Calculated properties

RuCoNiGe6 in Imm2 was studied in DFT-r2SCAN, where its cell volume per atom equals 15.5 Å^3/atom.
Within PET-OMat-S (machine-learned potential), CdZn3STe3 in Pm is found to have a cell volume per atom of 28.6 Å^3/atom.
Within DFT-PBE, CSi2 in P3m1 is found to have a cell volume per atom of 12.9 Å^3/atom.
In experiments on GaAs (F-43m), the volume is 22.59 Å³/atom (diffraction). Within GFN1-xTB (tight binding), zinc-blende GaAs in F-43m is found to have a cell volume per atom of 24.1 Å^3/atom.
Ni4Zn3Si3 in Pm was studied in DFT-PBEsol, where its cell volume per atom equals 12.5 Å^3/atom.
Fe2BiLaO6 in No. 146 (ferromagnetic order) was studied in DFT-PBEsol (remark: doubtful), where its cell volume per atom equals 11.3 Å^3/atom.
ordered ZnS0.5Se0.5 in No. 156 was studied in Stillinger-Weber (force field), where its cell volume per atom equals 21.4 Å^3/atom.
BeSnSe2 in No. 166 was studied in PET-OMat-S (machine-learned potential), where its cell volume per atom equals 20.7 Å^3/atom.
Experiment gives NaCl (Fm-3m) a volume of 22.19 Å³/atom (diffraction). sodium chloride in No. 194 was studied in PET-OMat-S (machine-learned potential), where its cell volume per atom equals 28.0 Å^3/atom.
Within MACE-MPA-0 (machine-learned potential), NiPdSi in No. 216 is found to have a cell volume per atom of 14.7 Å^3/atom.
Within DFT-PBEsol, ordered Ga0.25Al0.75N in No. 215 is found to have a cell volume per atom of 10.7 Å^3/atom.
Measurements on BiLiF4 (I41/a) find a volume of 13.25 Å³/atom (diffraction). Within DFT-PBE, BiLiF4 in No. 166 is found to have a cell volume per atom of 14.3 Å^3/atom.